{"compound": "BaBi2In2O7", "space_group": "R32", "method": "MACE-MPA-0 (machine-learned potential)", "ΔEf [eV atom⁻¹]": -1.66}
{"compound": "hafnium tantalum tin selenide HfTaSnSe6", "space_group": "P3m1", "method": "r²SCAN+D3(BJ)", "ΔEf [eV atom⁻¹]": -0.94}
{"compound": "MgCo2Sn intermetallic", "space_group": "P4/mmm", "method": "r2SCAN", "ΔEf [eV atom⁻¹]": 0.13}
{"compound": "cadmium mercury zinc telluride CdHg3Zn3Te7", "space_group": "R3m", "method": "SevenNet-l3i5 (machine-learned potential)", "ΔEf [eV atom⁻¹]": -0.33}
{"compound": "MnBGe", "space_group": "P21/m", "method": "HSE06", "ΔEf [eV atom⁻¹]": 0.49}
{"compound": "molybdenum tungsten carbide MoW2C", "space_group": "Cmcm", "method": "r2SCAN", "ΔEf [eV atom⁻¹]": 0.16}
{"compound": "lithium tantalum oxide LiTaO3", "space_group": "Pnma", "method": "r2SCAN", "remark": "doubtful: it includes the strain energy of another functional's geometry", "ΔEf [eV atom⁻¹]": -2.87, "measured": "LiTaO3 (hexagonal, R3c): formation enthalpy = -1419.2 kJ/mol, or -2.9418 eV/atom (298 K)"}
{"compound": "CrWCo10 intermetallic", "space_group": "Cm", "method": "PBEsol", "remark": "doubtful", "ΔEf [eV atom⁻¹]": 0.04}
{"compound": "Pb5Cd2Se2Te5", "space_group": "R3m", "method": "r2SCAN", "ΔEf [eV atom⁻¹]": -0.52}
{"compound": "Ag5Al3 intermetallic", "space_group": "C2/m", "method": "HSE06", "ΔEf [eV atom⁻¹]": -0.05}
{"compound": "La2RuGa10 intermetallic", "space_group": "I4/mmm", "method": "MACE-MPA-0 (machine-learned potential)", "ΔEf [eV atom⁻¹]": -0.49}
{"compound": "mercury beryllium telluride Hg2BeTe3", "space_group": "P-3m1", "method": "PBEsol+D3(BJ)", "ΔEf [eV atom⁻¹]": 0.01}
{"compound": "Co4Pt5Zn intermetallic", "space_group": "P4/mmm", "method": "PBEsol", "ΔEf [eV atom⁻¹]": -0.16}
{"compound": "AsSe2", "space_group": "R-3m", "method": "OFR2", "remark": "doubtful: it includes the strain energy of another functional's geometry", "ΔEf [eV atom⁻¹]": -0.02}
{"compound": "strontium platinum oxide Sr2PtO4", "space_group": "Cmmm", "method": "PBEsol", "ΔEf [eV atom⁻¹]": -1.96}
{"compound": "chromium titanium bromide CrTiBr5", "space_group": "Immm", "method": "TM", "remark": "doubtful: it includes the strain energy of another functional's geometry", "ΔEf [eV atom⁻¹]": -0.95}
{"compound": "CaMnAu2 intermetallic", "space_group": "Fm-3m", "method": "SevenNet-l3i5 (machine-learned potential)", "ΔEf [eV atom⁻¹]": -0.36}
{"compound": "GaSCl", "space_group": "P3m1", "method": "rev-vdW-DF2", "ΔEf [eV atom⁻¹]": -1.00}
{"compound": "Hf8CoPd3 intermetallic", "space_group": "P4/mmm", "method": "PBEsol", "ΔEf [eV atom⁻¹]": -0.46}
{"compound": "V2Sn2S5Se3", "space_group": "Pm", "method": "LDA", "remark": "doubtful: it includes the strain energy of another functional's geometry", "ΔEf [eV atom⁻¹]": -0.62}
{"compound": "SrCaFeGeO6", "space_group": "F-43m", "method": "r2SCAN", "ΔEf [eV atom⁻¹]": -2.34}
{"compound": "iridium germanide IrGe", "space_group": "P63mc", "method": "HSE06", "ΔEf [eV atom⁻¹]": 0.21, "measured": "IrGe (Pnma): formation enthalpy = -66.2 kJ/mol, or -0.343 eV per atom (by direct synthesis calorimetry)"}
{"compound": "Ti4TaCu5 intermetallic", "space_group": "P4/mmm", "method": "r2SCAN", "ΔEf [eV atom⁻¹]": 0.00}
{"compound": "Ta2MnPt9", "space_group": "P4/mmm", "method": "rSCAN", "remark": "doubtful: it includes the strain energy of another functional's geometry", "ΔEf [eV atom⁻¹]": -0.69}
{"compound": "Au3Sn4", "space_group": "C2/m", "method": "OFR2", "remark": "doubtful: it includes the strain energy of another functional's geometry", "ΔEf [eV atom⁻¹]": -0.13}
{"compound": "strontium lanthanum niobium oxide SrLa2Nb2O9", "space_group": "I4/mmm", "method": "HSE06", "ΔEf [eV atom⁻¹]": -3.24}
{"compound": "K2GaBSe4", "space_group": "Ama2", "method": "PET-MAD-S 1.6 (machine-learned potential)", "ΔEf [eV atom⁻¹]": -0.89}
{"compound": "SrPdAgAsSb", "space_group": "P4/nmm", "method": "MS-B86bl", "ΔEf [eV atom⁻¹]": -0.63}
{"compound": "PdCu5Sn2 intermetallic", "space_group": "Pmm2", "method": "HSE06", "remark": "doubtful: it includes the strain energy of another functional's geometry", "ΔEf [eV atom⁻¹]": -0.18}
{"compound": "ScIr2Cd intermetallic", "space_group": "Fm-3m", "method": "SCAN", "ΔEf [eV atom⁻¹]": -0.40}
{"compound": "Co2Pt", "space_group": "C2/m", "system": "spins ferromagnetic", "method": "PBEsol", "ΔEf [eV atom⁻¹]": -0.05}
{"compound": "scandium gallium silicide Sc6GaSi", "space_group": "P-6m2", "method": "PET-OMAD-S (machine-learned potential)", "ΔEf [eV atom⁻¹]": -0.40}